MnPtZn₂ (space group No. 139), at 3 GPa by DFT (LDA) → magnetic moment 0.90 μB/atom
NpNi2 (space group R-3m), +1.5% uniaxial strain along [0001] by DFT-HSE06 → magnetic moment 0.00 μB/atom [measured: unstrained NpNi2 (cubic Laves phase (MgCu2 type), Fd-3m): saturation moment per atom 0.333 μB (magnetization)]
KTiSe₂ (space group No. 15), on the lattice of RbTiSe2 by DFT-HSE06 → magnetic moment 0.25 μB/atom
lead ferrotantalate (space group No. 123) by mBEEF (remark: not the ground state; doubtful: the k-mesh, or the interpolation on it, may be too coarse) → magnetic moment 0.49 μB/atom
CoInCu₄ (space group No. 6) by DFT-PBEsol → magnetic moment 0.21 μB/atom
VAu₄ (space group No. 12), +1% biaxial strain in the (100) plane by DFT-r2SCAN → magnetic moment 0.00 μB/atom [measured: unstrained VAu4 (I4/m): saturation moment per atom 0.2013 μB (pulsed-field magnetization)]
Co₂RuNi₂Al₅ (space group No. 99), -4.5% uniaxial strain along [001], other dimensions held by DFT-PBEsol → magnetic moment 0.02 μB/atom
CoSnCl6 (space group R-3) by DFT-PBEsol → magnetic moment 0.38 μB/atom